Computed values

At the GGA-PBEsol level, ZrTiPd (P4/nmm) (+1.6% biaxial strain in the (001) plane, other dimensions held) shows a lowest zone-center optical phonon frequency (negative if imaginary) of 82.53 1/cm.
At the r²SCAN level, Fe5Ru (C2/m, monoclinic) shows a total magnetic moment per atom of 2.33 μB per atom.
According to r2SCAN+D3(BJ), Cu2MgCl4 (P-42m, tetragonal) has a lowest zone-center optical phonon frequency (negative if imaginary) of 41.09 1/cm, a direction-averaged optical dielectric constant of 3.379, a static refractive index n(0) averaged over directions of 1.838 and an optical birefringence (extraordinary minus ordinary) of -0.039.
According to HSE, Y4P3Se (I4/mmm, tetragonal) has a computed band gap of 0.00 eV.
At the PBEsol+SOC level, Ba2CuNiO4 (C2/m, monoclinic) shows a highest spin magnetic moment among all atomic sites of 0.464 μ_B and a largest absolute orbital contribution to an atom's magnetic moment of 0.017 μ_B.
According to SCAN+rVV10, Sc3InN4 (Pmmm, orthorhombic) (biaxially strained by +1.2% in the (010) plane) has a ΔE vs. the undeformed cell of 3.931 meV per atom and an average in-plane normal stress (+ tensile, − compressive) of 5.026 GPa.
At the PET-OMAD-S (machine-learned potential) level, Ga2Se2Te (I41md, tetragonal) shows a mean atomic volume of 28.2 Å³ per atom. As measured, it has a volume of 28.26 Å³/atom (diffraction).
At the GGA-PBEsol level, CsRb3Tl2Ag2Te4 (Pm, monoclinic) shows a speed of sound (shear waves, polycrystal) of 1.165 km s⁻¹ and a Debye temperature derived from elastic moduli of 116.3 K.
According to MACE-MPA-0+D3(BJ) (machine-learned potential), Sr3W2O9 (R-3m, rhombohedral) has a mean atomic volume of 13.2 Å³ per atom.
According to MS0, SrMn2Sb2 (P-3m1, trigonal) (remark: not the ground state; doubtful: it relaxed to a cell whose proportions differ from the given one's by over 8%) has a DOS near E_F (about ±0.2 eV) of 0.309 states/eV per atom, a spin polarization near E_F of -58.16 % and a highest spin magnetic moment among all atomic sites of 4.403 μ_B.
At the GGA-PBEsol level, Cd2PbZnSTe3 (Amm2, orthorhombic) (in the unit cell of Cd2HgZnSTe3) (remark: without LO-TO splitting) shows a highest Γ-point phonon frequency of 255 1/cm.
According to GGA-PBEsol, YC (Cmcm) has a mean atomic volume of 15.6 Å³ per atom.
According to TASK, Cd3Hg3S4Te2 (P3m1) (remark: doubtful: so small a gap may close between the k-points) has a computed band gap of 0.10 eV.
According to HSE, Nb4Pt (Fmmm, orthorhombic) (remark: without LO-TO splitting) has a highest Γ-point phonon frequency of 211 1/cm.
At the vdW-DF3-opt1 level, LaCu3Si (P4mm, tetragonal) shows a mean atomic volume of 16.8 Å³ per atom.
According to r2SCAN+SOC, CaLaPd2As2 (P-3m1) has an E_form of -1.25 eV/atom.
According to r²SCAN, GaBiSe4 (Cmmm) has a mean atomic volume of 27.2 Å³ per atom.
According to GGA-PBEsol, Li3TaS3Te (R3m, rhombohedral) (remark: without LO-TO splitting) has a highest Γ-point phonon frequency of 451 1/cm.
According to HISS, Mo4Ru3Al (P4/mmm, tetragonal) has a computed band gap of 0.00 eV.
According to r2SCAN-L, CaGa2SiN4 (I-42m) (at 3 GPa) has a computed band gap of 2.03 eV.
At the r²SCAN level, TiIrRuGe (I-4m2, tetragonal) (in the unit cell of TiIrCoGe) shows an average nearest-neighbor distance of 2.625 angstrom and an average distance from the Ru site to its 12 nearest neighbors of 2.663 angstrom.
At the GGA-PBEsol level, NaSrAlH6 (F-43m, cubic) shows an E_form of -0.33 eV/atom.
At the MS2 level, TaVSi4 (Cm, monoclinic) (in the unit cell of TaNbSi4) shows a DOS near E_F (about ±0.2 eV) of 0.598 states/eV per atom.
At the GGA-PBEsol level, Rb5AuI4 (I4/mmm, tetragonal) (+1.5% (001) biaxial strain, out-of-plane dimension fixed) shows a computed E_g^dir of 3.022 eV.
At the GGA-PBEsol level, Co4AlIn2Ge (Pmmm) (+3% biaxial strain in the (001) plane) shows a lowest zone-center optical phonon frequency (negative if imaginary) of 42.23 1/cm.
At the GGA-PBEsol level, Sn2Pb3Se6 (C2, monoclinic) shows a lowest zone-center optical phonon frequency (negative if imaginary) of 37.57 1/cm.
At the HSE level, BaSnN2 (I-42d) shows a computed band gap of 2.59 eV.
According to HSE, Na8Se3O (Pm-3m) has a computed band gap of 2.62 eV.
At the r²SCAN level, L12 VPd3 (biaxially strained by +1.6% in the (111) plane) (remark: not the ground state) shows a mean atomic volume of 14.9 Å³ per atom. Measurements on unstrained VPd3 (I4/mmm) find a volume of 14.34 Å³/atom (diffraction).
At the HSE level, Mg2HgZn2Se5 (R3m) (+3% uniaxial strain along [11-20], other dimensions held) shows an average nearest-neighbor distance of 2.545 angstrom, a shortest Se nearest-neighbour distance of 2.481 angstrom and a maximum distance from Se to its first-shell neighbors of 2.666 angstrom.
According to HSEsol, FeSi2 (P4/mmm) (-1% uniaxial strain along [001]) has a lowest zone-center optical phonon frequency (negative if imaginary) of 237.0 1/cm.
At the r²SCAN level, NbMo4Si (Amm2, orthorhombic) (uniaxial [001] strain of -1%) shows a lowest zone-center optical phonon frequency (negative if imaginary) of 109.9 1/cm.